{"compound": "RbIrBiO6", "space_group": "P312, no. 149", "method": "r²SCAN", "average volume per atom [A^3/atom]": 18.0}
{"compound": "PtCu2", "space_group": "C2/m", "system": "at 16 GPa", "method": "CHGNet 0.3.0 (machine-learned potential)", "average volume per atom [A^3/atom]": 12.2}
{"compound": "Cd2Hg3ZnTe6", "space_group": "Cm", "system": "at 4 GPa", "method": "GGA-PBEsol", "average volume per atom [A^3/atom]": 30.8}
{"compound": "CrOs3Al2", "space_group": "Cmmm, no. 65", "method": "SevenNet-0 (machine-learned potential)", "average volume per atom [A^3/atom]": 13.5}
{"compound": "CaPb3", "space_group": "Pm-3m, no. 221", "system": "-3% equibiaxial strain in (001)", "expt.": "unstrained CaPb3 (Pm-3m): volume 29.25 Å³/atom (diffraction)", "method": "r²SCAN", "average volume per atom [A^3/atom]": 29.2}
{"compound": "wurtzite GaP", "space_group": "P6_3mc, no. 186", "expt.": "GaP (F-43m): volume 20.24 Å³/atom (diffraction)", "method": "GGA-PBEsol", "average volume per atom [A^3/atom]": 20.1}
{"compound": "Sr2MnReO6", "space_group": "Fm-3m, no. 225", "method": "r²SCAN", "remark": "doubtful", "average volume per atom [A^3/atom]": 12.4}
{"compound": "InFeGaF6", "space_group": "C2, no. 5", "system": "parallel magnetic moments", "method": "GGA-PBEsol", "average volume per atom [A^3/atom]": 16.1}